{"formula": "InGa4P4As", "sg": "R3m", "case": "(11-20) surface, 3.9 Å film", "xc": "HSE", "computed minimum direct band gap [eV]": 2.718}
{"formula": "Tl₄ZrSe₄", "sg": "C2/m, #12", "case": "sheet, 2 layers", "xc": "HSE", "computed minimum direct band gap [eV]": 1.701}
{"formula": "NaSrBi", "sg": "P-62m", "xc": "HSE", "computed minimum direct band gap [eV]": 0.729}
{"formula": "LaTlI", "sg": "P-3m1, #164", "xc": "HSEsol", "computed minimum direct band gap [eV]": 1.187, "mh* (harmonic average over directions) [m0]": 0.363}
{"formula": "scheelite-type ScVO4", "sg": "I41/a", "case": "(101) surface, 8.8 Å film", "measured": "bulk ScVO4 (I41/amd): optical gap = 3.49 eV (77 K, lowest band of the luminescence excitation spectrum)", "xc": "HISS", "computed minimum direct band gap [eV]": 5.222}
{"formula": "CaNbO₄ (110) surface", "sg": "P-1, #2", "case": "7.5 Å film", "xc": "GGA-PBEsol", "computed minimum direct band gap [eV]": 2.864}
{"formula": "Al₂SSe₂ (010) surface", "sg": "Imm2, #44", "case": "11.3 Å film", "xc": "HSE", "computed minimum direct band gap [eV]": 3.413}
{"formula": "Ca₂RuH₆ (111) surface", "sg": "Fm-3m, #225", "case": "4.1 Å film", "xc": "GW (G0W0 from r²SCAN)", "remark": "doubtful", "computed minimum direct band gap [eV]": 4.399}
{"formula": "Cd₃S₂Se (010) surface", "sg": "Cc, #9", "case": "3.6 Å film", "xc": "HSE", "computed minimum direct band gap [eV]": 2.866}
{"formula": "MgC₂ (110) surface", "sg": "P4₂/mnm, #136", "case": "11.1 Å film", "xc": "HSE", "computed minimum direct band gap [eV]": 3.803}
{"formula": "rock-salt PbPo (001) surface", "case": "13.1 Å film", "xc": "HSE", "computed minimum direct band gap [eV]": 1.173}
{"formula": "Hf₃S₂SeTe₃", "sg": "P31m, #157", "xc": "r²SCAN+D3(BJ)", "remark": "doubtful: the gap is so narrow that the bands may be crossed or inverted", "computed minimum direct band gap [eV]": 0.875}
{"formula": "BiGaSe₃", "sg": "P2₁/m, #11", "xc": "PBEsol+D3(BJ)", "computed minimum direct band gap [eV]": 0.553}
{"formula": "Hf₂ZrSnS₈", "sg": "Pm, #6", "case": "sheet, 1 layer", "xc": "HSE06+D3(BJ)", "computed minimum direct band gap [eV]": 2.334}
{"formula": "pyrite-type SnN₂", "xc": "GGA-PBEsol", "computed minimum direct band gap [eV]": 1.298}
{"formula": "RaMg2S3", "sg": "Immm", "case": "(010) surface, 7.8 Å film", "xc": "GGA-PBEsol", "computed minimum direct band gap [eV]": 1.731}